In the lab, CuMnAs (tetragonal Cu2Sb type, P4/nmm) shows an ordered moment of 3.6 μB (film, for Mn, 300 K, neutron diffraction). According to PBEsol, CuMnAs (P4/nmm) (-3% biaxial strain in the (001) plane, other dimensions held) (remark: not the ground state) has an electronic DOS in a window of about ±0.2 eV centered on the Fermi energy of 0.690 states/eV per atom, a near-E$_{F}$ spin polarization of -13.87 %, a maximum atom-resolved spin moment of 2.244 μ_B, a strain energy of 16.93 meV/atom and a mean in-plane normal stress in the tension-positive convention of -6.768 GPa.
According to PBEsol, FeIr2Rh (I-4m2) has an elastic stiffness coefficient c$_{12}$ of 209.5 GPa, an elastic stiffness coefficient c$_{13}$ of 198.9 GPa, an elastic stiffness coefficient c$_{33}$ of 489.9 GPa, an elastic stiffness coefficient c$_{44}$ of 221.2 GPa, a maximum atom-resolved spin moment of 2.518 μ_B and a Poisson's ratio (Hill) of 0.249.
According to MACE-MPA-0 (machine-learned potential), MgTiTa (P4/nmm) has a lowest zone-centre optic mode frequency (negative when imaginary) of 84.45 cm^-1.
At the LDA level, Ca$_{2}$PbWO$_{6}$ (C2/m) shows a highest Γ-point phonon frequency of the simulation cell of 798.8 cm^-1.
When ZrPdSn (F-43m) is measured, the volume is 21.05 Å³/atom (diffraction). At the r²SCAN+rVV10 level, ZrPdSn (P6$_{3}$mc) shows a volume of 20.1 Å³ per atom.
At the PBEsol level, BaCaLa2Cu (P4/mmm) (remark: without LO-TO splitting) shows a top zone-centre optical mode of 207 cm^-1.
According to GFN1-xTB (tight binding), 6H-SiC (P63mc) (-1% biaxial strain in the (10-10) plane) has a strain energy of 3.246 meV/atom and a mean in-plane normal stress in the tension-positive convention of -4.657 GPa.
At the rVV10 level, Sn2SSe3 (C2/m) shows a theoretical VBM–CBM gap of 0.28 eV.
At the r²SCAN level, NaAlSnPbO6 (R3) shows a volume of 11.7 Å³ per atom.
According to SevenNet-l3i5 (machine-learned potential), LaPtAl$_{4}$Ge$_{2}$ (R$\bar{3}$m) (at the lattice parameters of LaNiAl$_{4}$Ge$_{2}$) has a lowest zone-centre optic mode frequency (negative when imaginary) of 54.83 cm^-1.
According to r²SCAN+D3(BJ)-ATM, RbKInF$_{5}$ (Pmmm) has a lowest zone-centre optic mode frequency (negative when imaginary) of -29.25 cm^-1, an average high-frequency dielectric constant of 1.914 and a n$_{∞}$ (orientational average) of 1.383.
According to PBEsol, GeSi$_{5}$C$_{6}$ (P3m1) (at the lattice parameters of SnSi$_{5}$C$_{6}$) has a theoretical VBM–CBM gap of 1.61 eV.
According to SevenNet-l3i5 (machine-learned potential), MgHg3S4 (C2/m) has a lowest zone-centre optic mode frequency (negative when imaginary) of -56.87 cm^-1.
At the r²SCAN level, ordered Ge$_{0.8}$Sn$_{0.1}$Si$_{0.1}$ (Cm) shows an average distance between Si and its 4 nearest neighbours of 2.428 Å and an average distance between Sn and its 4 nearest neighbours of 2.608 Å.
At the PBEsol level, NbNi$_{3}$Si$_{4}$ (R3) shows an elastic stiffness coefficient c$_{33}$ of 285.8 GPa, an elastic stiffness coefficient c$_{44}$ of 59.75 GPa, a Poisson's ratio (Hill) of 0.345, an aggregate compressional wave velocity V$_{P}$ of 6.362 km/s, a S-wave velocity of the polycrystalline material of 3.095 km/s and an elastic-constant Debye temperature T$_{D}$ of 446.2 K.
According to MACE-MPA-0 (machine-learned potential), YGe$_{3}$ (Cmcm) ((010) biaxial strain, ε = +0.8%) has a volume of 21.3 Å³ per atom.